Computed values

## Ba2Al3Si (space group P-6m2)
AM05 results
atomic volume: 28.7 Å^3/atom

## SnGeSi6 (space group #38)
GFN1-xTB (tight binding) results
atomic volume: 23.3 Å^3/atom

## TaCu3 (space group #225)
r2SCAN+rVV10 results
atomic volume: 12.9 Å^3/atom

## MgZn2Cl6 (space group #12)
DFT (LDA) results
atomic volume: 20.2 Å^3/atom

## SrGeP (space group #129)
DFT (r2SCAN) results
atomic volume: 26.3 Å^3/atom

## SrAuZn3 (space group I4mm)
vdW-DF2 results
atomic volume: 23.8 Å^3/atom

## Ca4N2ClI (space group #166)
DFT (LDA) results
atomic volume: 19.7 Å^3/atom

## C15 TaV2, +0.8% biaxial strain parallel to (111)
SCAN+rVV10 results
atomic volume: 14.7 Å^3/atom
expt.: unstrained TaV2 (Fd-3m): volume = 15.29 Å³/atom (diffraction)

## Cs3F2Br (space group P-3m1), -3% biaxial strain in the (10-10) plane
PBEsol+D3 results
atomic volume: 29.9 Å^3/atom

## Cl (space group #14), P = 4.5 GPa
DFT (LDA) results
atomic volume: 19.3 Å^3/atom
expt.: Cl (Cmce) at ambient pressure: volume = 27.53 Å³/atom (22 K, diffraction)

## LaCu4In (space group #216), -1% biaxial strain parallel to (001)
PET-OMat-S (machine-learned potential) results
atomic volume: 16.8 Å^3/atom

## TaZrMo2P4 (space group Amm2)
BEEF-vdW results
atomic volume: 15.8 Å^3/atom

## CsIn4Br5 (space group #87)
DFT (r2SCAN) results
atomic volume: 39.2 Å^3/atom

## Ca4TeSI2 (space group #10)
DFT-PBEsol results
atomic volume: 28.7 Å^3/atom

## WPd3 (space group I4/mmm)
EAM (force field) results
atomic volume: 15.7 Å^3/atom

## In3GaAlP5 (space group Cm)
GFN1-xTB (tight binding) results
atomic volume: 24.3 Å^3/atom

## Hg2ZnSe3 (space group #156)
DFT (r2SCAN) results
atomic volume: 27.2 Å^3/atom

## Al2SeSCl2 (space group P-1)
HSE06+D3 results
atomic volume: 26.5 Å^3/atom

## VRhIn (space group #129)
DFT-PBEsol results
atomic volume: 16.1 Å^3/atom

## WTaCu2 (space group #187)
EAM (force field) results
atomic volume: 14.7 Å^3/atom

## Au2TlBiCl6 (space group #148)
DFT (r2SCAN) results
remark: doubtful: it relaxed to a cell whose proportions differ from the given one's by over 8%
atomic volume: 30.6 Å^3/atom

## MgZrPdAg (space group F-43m)
DFT-PBEsol results
atomic volume: 17.7 Å^3/atom

## scheelite-type ZrGeO4, +1.5% biaxial strain parallel to (001)
CHGNet 0.3.0 (machine-learned potential) results
atomic volume: 11.0 Å^3/atom
expt.: unstrained ZrGeO4 (I41/a): volume = 10.41 Å³/atom (diffraction)

## MgSbSeSI (space group #12)
PET-OMat-S (machine-learned potential) results
atomic volume: 27.1 Å^3/atom